Calculated properties

[vdW-DF] rutile MoO2, [110]–[001] shear strain: +1.2% (remark: doubtful: the run may have ended in a false, metastable or unconverged electronic or spin state): magnetic moment per atom = 0.00 μB per atom
[PBEsol] Na2Ga2S2TeSe (space group Pm): average of the 4 shortest interatomic distances from the Na site = 2.860 Å
[PET-MAD-S 1.6+D3(BJ) (machine-learned potential)] rubidium silver hydride Rb4AgH5 (space group R-3m): average volume per atom = 20.9 A^3/atom
[r²SCAN0] Cd3Zn5S5Se3 (space group P3m1): calculated E_gap = 3.13 eV
[PBEsol] SnZn3Se2STe (space group Cm): bulk modulus B_0 = 47 GPa
[PBEsol] lead titanium oxide PbTiO3 (space group Imma) (remark: without LO-TO splitting): ω_max(Γ) = 757 1/cm [observed: PbTiO3 (tetragonal perovskite, P4mm): highest zone-centre phonon = 626.8 cm⁻¹ (ceramic, 300 K, unpolarised Raman)]
[SevenNet-0 (machine-learned potential)] Ag2AlBO4 (space group I-4): bulk modulus B_0 = 140 GPa
[HISS+SOC] cubic inverse perovskite Sr3SiO: CBM effective mass = 0.08 m_0